| Formula | Symmetry | Theory | Remark | Result | observed |
|---|---|---|---|---|---|
| Al3Mn | P63/mmc, hexagonal | r2SCAN | - | max. atomic moment 2.77 μB; μ_0M_s 0.48 T; abs(P(E_F)) 23 %; energy advantage of parallel spin alignment over the best alternative arrangement 4 meV per magnetic atom | - |
| double perovskite Ba2MoNiO6 | - | r2SCAN+U | - | max. atomic moment 1.72 μB; μ_0M_s 0.00 T; energy advantage of parallel spin alignment over the best alternative arrangement -14 meV per magnetic atom | ordered moment = 2.04 μB (for Ni, neutron powder diffraction) |
| AlFeHf | Amm2, orthorhombic | r2SCAN | the magnetic order is undecided | max. atomic moment 2.42 μB; μ_0M_s 0.00 T; abs(P(E_F)) 0.00 %; energy advantage of parallel spin alignment over the best alternative arrangement -8 meV per magnetic atom | - |
| EuTiO3 (europium titanate) | Pm-3m, cubic | r2SCAN | the magnetic order is undecided | max. atomic moment 6.68 μB; μ_0M_s 0.00 T; abs(P(E_F)) 0.00 %; energy advantage of parallel spin alignment over the best alternative arrangement -4 meV per magnetic atom | EuTiO3 (perovskite, slightly tetragonal at low temperature, I4/mcm): saturation moment per atom = 1.346 μB (powder, SQUID magnetometry) |
| FeMn3Si4 | R3, rhombohedral | r2SCAN | - | max. atomic moment 2.11 μB; μ_0M_s 0.91 T; abs(P(E_F)) 53 %; energy advantage of parallel spin alignment over the best alternative arrangement 55 meV per magnetic atom | - |
| Ga3GeLa4 | Pmm2, orthorhombic | r2SCAN | the magnetic order is undecided | max. atomic moment 0.17 μB; μ_0M_s 0.07 T; abs(P(E_F)) 43 % | - |
| Fe4Si | I4/m, tetragonal | r2SCAN | - | max. atomic moment 2.62 μB; μ_0M_s 2.013 T; abs(P(E_F)) 26 %; energy advantage of parallel spin alignment over the best alternative arrangement 154 meV per magnetic atom | - |
| MgNi2O6Sb | R3, rhombohedral | r2SCAN+rVV10 | - | max. atomic moment 1.51 μB; μ_0M_s 0.00 T; energy advantage of parallel spin alignment over the best alternative arrangement -8 meV per magnetic atom | - |